DFT results

1. MoCo5 (Cmmm): PBEsol density of states within about 0.2 eV of the Fermi energy 1.322 states/eV per atom, spin polarisation near the Fermi level -23.07 %, maximum local spin moment 1.068 μB
2. orthorhombic C$_{6}$H$_{2}$I$_{2}$N$_{2}$O (P2$_{1}$2$_{1}$2$_{1}$): HSE06+D3(BJ) (remark: doubtful: the result may have an error that comes from the set-up or the analysis) electron band mass 5.48 m₀
3. monoclinic VTiZrS$_{6}$ (Cm): r2SCAN net magnetization 0.11 μB per atom
4. rock-salt YN (Fm$\bar{3}$m), under uniaxial strain of +1.5% in the [001] direction: TM calculated min. direct gap 0.602 eV [observed: unstrained YN (Fm-3m): smallest direct gap = 1.45 eV (powder, optical absorption edge)]
5. La2NTeF (C2/m): PET-MAD-S 1.6 (machine-learned potential) frequency of the lowest Γ-point optical mode (negative values denote imaginary frequencies) 53.26 1/cm
6. tetragonal NbAl$_{4}$C$_{5}$ (I4/m): SevenNet-l3i5 (machine-learned potential) enthalpy of formation 0.33 eV per atom
7. trigonal CsScSe$_{2}$O$_{8}$ (P$\bar{3}$m1): GAM (remark: doubtful) orientationally averaged effective hole mass (harmonic average) 3.461 m₀
8. tetragonal CuSrSBr (P4/nmm): HSE06 calculated E$_{gap}$ 1.74 eV
9. Rb2CaSe2O8 (R-3m): revTPSS enthalpy of formation -1.50 eV per atom
10. Nb2MoWSe8 (Pm): GFN1-xTB (tight binding) (remark: doubtful: it relaxed to a cell whose proportions differ from the given one's by over 8%) average volume per atom 18.3 Å³/atom
11. Ga4Al2P3As3 (Pm), +1.2% uniaxial strain along [100]: PET-OMat-S (machine-learned potential) ΔE vs. the undeformed cell 1.138 meV/atom, uniaxial stress (tension positive) 1.348 GPa
12. tetragonal SnZnCu$_{2}$S$_{4}$ (I$\bar{4}$): TPSSh calculated E$_{gap}$ 1.07 eV